Simulation summary

- triclinic CsKH₂O₂ in P1: DFT-LDA (remark: doubtful: it relaxed to a cell whose proportions differ from the given one's by over 8%) volume 14.2 Å³/atom
- orthorhombic TiNbC₂ in Pmm2: r2SCAN meta-GGA volume 11.2 Å³/atom
- tetragonal Pd₃Cu in P4/mmm: PET-OMat-S (machine-learned potential) volume 14.5 Å³/atom
- Si3GeSn2 in P3m1, -2.25% biaxial strain in the (0001) plane: GFN1-xTB (tight binding) volume 25.1 Å³/atom
- tetragonal NaSr₂NSe in P4/mmm: vdW-DF3-opt1 volume 23.4 Å³/atom
- cubic Bi₃GaO in Pm3̄m: MACE-MPA-0 (machine-learned potential) volume 25.7 Å³/atom
- Cs2LiGaCl6 in Fm-3m, at 1 GPa: TPSS volume 25.6 Å³/atom
- orthorhombic Sr₂CdSb₂ in Cmc2₁, +0.5% uniaxial strain along [001]: AM05 volume 33.1 Å³/atom
- orthorhombic CsRb₃TeHI in Imm2: PBEsol+D3 volume 40.5 Å³/atom
- orthorhombic ZnAl₃ in Cmmm: r2SCAN+SOC volume 15.6 Å³/atom
- MoCo in Pmma: MACE-MPA-0 (machine-learned potential) volume 12.9 Å³/atom
- hexagonal ZrAuZn₄ in P6/mmm, +0.8% biaxial strain in the (11-20) plane: DFT (PBEsol) volume 15.8 Å³/atom
- Nb4S7Se in Cm: rVV10 volume 20.6 Å³/atom
- hexagonal LuPt₂Al₃ in P6/mmm: r2SCAN meta-GGA volume 17.0 Å³/atom
- monoclinic Ti₂VC₂N in C2/m: r2SCAN meta-GGA volume 9.5 Å³/atom
- gamma-TaNO, +1.2% biaxial strain in the (100) plane: PET-OMAD-S (machine-learned potential) volume 13.5 Å³/atom; vs expt.: unstrained TaNO (C2/m): volume = 13.51 Å³/atom (diffraction)